{"formula": "Y2AgAuTe", "sg": "P-6m2", "case": "at 3 GPa", "xc": "HSE06", "frequency of the lowest Γ-point optical mode (negative values denote imaginary frequencies) [cm-1]": 47.23}
{"formula": "ZrTiPd", "sg": "P4/nmm", "case": "(001) in-plane biaxial strain of -0.8%", "xc": "optPBE-vdW", "density of states within about 0.2 eV of the Fermi energy [states/eV per atom]": 0.935, "E_strained − E_unstrained [meV/atom]": 0.963, "mean biaxial stress (tension positive) [GPa]": -0.458}
{"formula": "ZnIr2Se4", "sg": "Fd-3m", "xc": "PBEsol", "hole conductivity effective mass (directional harmonic mean) [m0]": 1.087, "arithmetic mean of the Voigt and Reuss shear moduli [GPa]": 40.08, "Hill-averaged Young's modulus [GPa]": 105.9, "second-order elastic constant C11 [GPa]": 147.0, "second-order elastic constant C12 [GPa]": 74.70}
{"formula": "Y2ZrScP2", "sg": "Immm", "case": "under biaxial strain of +1.6% in the (001) plane, other dimensions fixed", "xc": "WC", "density of states within about 0.2 eV of the Fermi energy [states/eV per atom]": 1.173, "E_strained − E_unstrained [meV/atom]": 7.950, "mean biaxial stress (tension positive) [GPa]": 3.351}
{"formula": "hexagonal cadmium selenide", "case": "(11-20) in-plane biaxial strain of +1.6%", "xc": "Stillinger-Weber (force field)", "cell volume per atom [A^3/atom]": 28.3, "experiment": "unstrained CdSe (P63mc): volume 28.05 Å³/atom (diffraction)"}
{"formula": "LuTaO4", "sg": "I41/a", "xc": "PBEsol", "remark": "without LO-TO splitting", "highest-frequency Γ mode without LO–TO splitting [cm-1]": 797}
{"formula": "Ta2CrFe", "sg": "Fm-3m", "case": "(001) in-plane biaxial strain of +3%", "xc": "PBEsol", "remark": "without LO-TO splitting", "highest-frequency Γ mode without LO–TO splitting [cm-1]": 293}
{"formula": "BaAg4Sb2", "sg": "R-3m", "xc": "HSE06", "remark": "without LO-TO splitting", "highest-frequency Γ mode without LO–TO splitting [cm-1]": 137}
{"formula": "K2Mg2Si2O7", "sg": "P-31m", "xc": "LDA", "remark": "doubtful: it includes the strain energy of another functional's geometry", "formation energy per atom [eV per atom]": -3.02}
{"formula": "TiCo4Cu3", "sg": "I4/mmm", "xc": "r2SCAN", "remark": "doubtful", "net magnetic moment μ [μB per atom]": 0.72}
{"formula": "SrLiAs", "sg": "P-6m2", "xc": "HISS+SOC", "electron band mass [m0]": 0.69}
{"formula": "ZnN6", "sg": "P2_1/c", "xc": "HSE12s", "calculated energy gap [eV]": 5.11}
{"formula": "Hf3SnO8", "sg": "P2", "xc": "r2SCAN", "formation energy per atom [eV per atom]": -3.29}
{"formula": "Ruddlesden-Popper barium orthostannate", "xc": "rigid-ion Morse (force field)", "remark": "without LO-TO splitting", "highest-frequency Γ mode without LO–TO splitting [cm-1]": 681}
{"formula": "ordered RhCd0.5Hg1.5", "sg": "Cmmm", "case": "+1.5% [010] uniaxial strain", "xc": "PBEsol", "frequency of the lowest Γ-point optical mode (negative values denote imaginary frequencies) [cm-1]": 64.08}
{"formula": "NbMo2C2", "sg": "R-3m", "xc": "HSE06", "second-order elastic constant C33 [GPa]": 503.7, "second-order elastic constant C44 [GPa]": 68.11, "isotropic Poisson ratio (VRH)": 0.326, "polycrystalline P-wave velocity [km/s]": 7.333, "isotropic aggregate VS [km/s]": 3.727, "Debye temperature (elastic) [K]": 546.8}
{"formula": "Au2AgSn", "sg": "P4/mmm", "xc": "PBEsol", "formation energy per atom [eV per atom]": -0.10}
{"formula": "LaPdBi2", "sg": "P4/nmm", "xc": "LDA", "density of states within about 0.2 eV of the Fermi energy [states/eV per atom]": 0.663}
{"formula": "CrRh", "sg": "Pmma", "xc": "HSE06", "calculated energy gap [eV]": 0.00}
{"formula": "PdRh2Zn", "sg": "I-4m2", "xc": "r2SCAN", "remark": "doubtful", "polarization-averaged intraband plasma energy [eV]": 3.564, "ħω_p,ab [eV]": 3.976, "product of resistivity and electron mean free path along the c direction [10⁻¹⁶ Ω m²]": 22.32}
{"formula": "BaRhZn2", "sg": "R-3m", "xc": "MACE-MPA-0 (machine-learned potential)", "second-order elastic constant C44 [GPa]": 11.94, "isotropic Poisson ratio (VRH)": 0.338, "polycrystalline P-wave velocity [km/s]": 3.343, "isotropic aggregate VS [km/s]": 1.654, "Debye temperature (elastic) [K]": 191.1}
{"formula": "EuOH", "sg": "R-3m", "xc": "HSE06", "highest spin moment of any atom [μB]": 5.933}
{"formula": "ordered GaP0.25As0.25Sb0.5", "sg": "Amm2", "xc": "HSE06", "calculated energy gap [eV]": 0.72}
{"formula": "ordered WSe0.75S0.25Te", "sg": "Cm", "xc": "rVV10", "cell volume per atom [A^3/atom]": 24.1}
{"formula": "B2CSe", "sg": "I-42d", "xc": "r2SCAN", "hole conductivity effective mass (directional harmonic mean) [m0]": 0.332}
{"formula": "ordered Na0.25Li0.75HSe", "sg": "C2", "xc": "TASK", "electron band mass [m0]": 0.52}
{"formula": "SnPbGe2Te6", "sg": "P312", "case": "(0001) in-plane biaxial strain of +0.5%", "xc": "LDA", "density of states within about 0.2 eV of the Fermi energy [states/eV per atom]": 0.383, "E_strained − E_unstrained [meV/atom]": 0.339, "mean biaxial stress (tension positive) [GPa]": 0.323}
{"formula": "WTiN", "sg": "P2/m", "xc": "HSE06", "density of states within about 0.2 eV of the Fermi energy [states/eV per atom]": 0.395}
{"formula": "CsRbLi2S2", "sg": "P4mm", "xc": "PET-OMat-S (machine-learned potential)", "cell volume per atom [A^3/atom]": 25.7}
{"formula": "Cd4MgBeSe5Te", "sg": "Cm", "xc": "r2SCAN", "remark": "without LO-TO splitting", "highest-frequency Γ mode without LO–TO splitting [cm-1]": 466}
{"formula": "InBPSb", "sg": "R3m", "xc": "PBEsol", "density of states within about 0.2 eV of the Fermi energy [states/eV per atom]": 0.251}
{"formula": "Mg2SnTe3", "sg": "Immm", "xc": "PET-OMAD-S (machine-learned potential)", "compression modulus [GPa]": 45}